DFT results

[HSEsol] 3R-WS2 [R3m], at 0.5 GPa: calculated lowest direct bandgap = 2.334 eV [experiment: WS2 (3R, R3m) at ambient pressure: smallest direct gap 2.06 eV (77 K, A exciton transition energy, exciton binding not added)]
[BLYP+D3] cinnabar-type HgO, +4.5% biaxial strain parallel to (11-20), zero out-of-plane strain: E_strain = 34.82 meV/atom, average in-plane normal stress (+ tensile, − compressive) = 6.964 GPa
[MACE-MPA-0 (machine-learned potential)] ZnPt2Sc [No. 139], under uniaxial strain of -0.75% in the [100] direction: E_strain = 0.344 meV/atom, tension-positive uniaxial stress = -0.901 GPa
[DFT-r2SCAN] In4AsPSb2 [No. 82], under uniaxial strain of -1% in the [001] direction: frequency of the lowest Γ-point optical mode (negative values denote imaginary frequencies) = 48.12 cm-1
[DFT (LDA)] PdSrH4 [No. 71], [001], [100] shear strain component = +4.5%: calculated lowest direct bandgap = 1.923 eV
[r2SCAN+rVV10] GaInAg2 [No. 123]: V/N = 18.4 Å^3/atom
[DFT-r2SCAN] zinc-blende AlP [F-43m], +2.4% uniaxial strain along [111]: frequency of the lowest Γ-point optical mode (negative values denote imaginary frequencies) = 424.8 cm-1, ⟨ε_∞⟩ = 7.356, long-wavelength refractive index n_∞ averaged over polarisation directions = 2.712, n_e − n_o = 0.033 [experiment: unstrained AlP (F-43m): electronic permittivity 7.54, refractive index 2.97 (at the band gap energy)]
[BEEF-vdW] Sn4SSe7 [No. 156]: effective mass of electrons = 0.54 m₀
[RS-DDH] Tl2HSBr [No. 11], under uniaxial strain of -2% in the [100] direction: calculated bandgap energy = 2.65 eV
[DFT-r2SCAN] ZnHg2SeTe2 [No. 44] (remark: without LO-TO splitting): highest phonon wavenumber at q = 0 (without LO–TO splitting) = 177 cm-1
[BEEF-vdW] Ba2Au2Sn [C2/m]: electronic DOS in a window of about ±0.4 eV centered on the Fermi energy = 0.444 states/eV per atom
[PBEsol+D3(BJ)] AlGaZn2Ca [No. 119]: heat of formation = -0.33 eV/atom
[rMS-RPBEl] chalcopyrite SnZnP2: heat of formation = -0.16 eV/atom [experiment: formation enthalpy -86.6 kJ/mol]
[WC] RuNiPd8V2 [No. 12], +2.4% [010] uniaxial strain, lateral dimensions fixed: electronic DOS in a window of about ±0.4 eV centered on the Fermi energy = 1.163 states/eV per atom
[DFT-HSE06] Mg4TaNbN6 [C2]: V/N = 12.2 Å^3/atom
[DFT-HSE06] AlGaB2As4 [No. 38]: calculated lowest direct bandgap = 1.425 eV
[PET-OMat-S (machine-learned potential)] Hg2MgSe2Te [No. 44]: frequency of the lowest Γ-point optical mode (negative values denote imaginary frequencies) = 21.85 cm-1, lattice thermal conductivity (κ_xx + κ_yy + κ_zz)/3 at 300 K = 0.817 W/mK, Tr(κ_L)/3 at 300 K with zero isotopic mass variance = 0.820 W/mK
[MACE-MPA-0 (machine-learned potential)] Zn2CdMg2O5 [No. 160]: frequency of the lowest Γ-point optical mode (negative values denote imaginary frequencies) = 47.65 cm-1
[DFT-r2SCAN] MoCs2OBr5 [No. 107]: frequency of the lowest Γ-point optical mode (negative values denote imaginary frequencies) = 10.95 cm-1
[HSEsol] HfRePtSe6 [P3m1], on the lattice of HfZrPtSe6 (remark: doubtful: a missing or small moment may come from starting with too little spin, or none): calculated bandgap energy = 0.00 eV
[DFT-r2SCAN] Heusler SnPd2Sc [No. 225]: V/N = 17.5 Å^3/atom [experiment: volume 17.19 Å³/atom (diffraction)]
[DFT-r2SCAN] Ga2PAs [No. 156], under biaxial strain of +0.5% in the (0001) plane: V/N = 21.6 Å^3/atom
[DFT-PBEsol] ZnMgSe2 [No. 31]: K_0 = 42 GPa
[DFT-HSE06] VZrP [No. 139]: electronic DOS in a window of about ±0.2 eV centered on the Fermi energy = 0.380 states/eV per atom
[DFT-PBEsol] Ba2BiTaO6 [R-3], at 15 GPa: frequency of the lowest Γ-point optical mode (negative values denote imaginary frequencies) = 46.68 cm-1, ⟨ε_∞⟩ = 5.773, long-wavelength refractive index n_∞ averaged over polarisation directions = 2.403, n_e − n_o = -0.033
[DFT-r2SCAN] AlInHg2Cl4 [No. 8]: polycrystalline transverse sound velocity = 0.810 km/s, elastic-constant Debye temperature T_D = 85.75 K
[DFT-PBEsol] IrO2 [P42/mnm], +1% uniaxial strain along [100]: electronic DOS in a window of about ±0.2 eV centered on the Fermi energy = 0.476 states/eV per atom, ħω_p (directional average) = 3.938 eV, direction-averaged resistivity scaling figure of merit (ρ_0λ) = 11.87 10⁻¹⁶ Ω m², E_strain = 0.327 meV/atom, tension-positive uniaxial stress = 1.004 GPa
[DFT-HSE06] PbCaF6 [No. 148]: calculated lowest direct bandgap = 4.896 eV
[DFT-PBEsol] PbAg2SiS2Se2 [No. 42]: V/N = 24.0 Å^3/atom
[DFT (LDA)] Sn2Ni2CaO7 [No. 139] (remark: not the ground state): electronic DOS in a window of about ±0.4 eV centered on the Fermi energy = 0.305 states/eV per atom, spin polarization around the Fermi energy = -33.48 %, max. atomic spin moment m_s = 1.365 μB
[DFT-PBEsol] AlB3N4 [P-43m] (remark: without LO-TO splitting): highest phonon wavenumber at q = 0 (without LO–TO splitting) = 1019 cm-1
[PET-MAD-S 1.6+D3(BJ) (machine-learned potential)] GaAlPAs [R3m], -3% uniaxial strain along [0001]: frequency of the lowest Γ-point optical mode (negative values denote imaginary frequencies) = 69.31 cm-1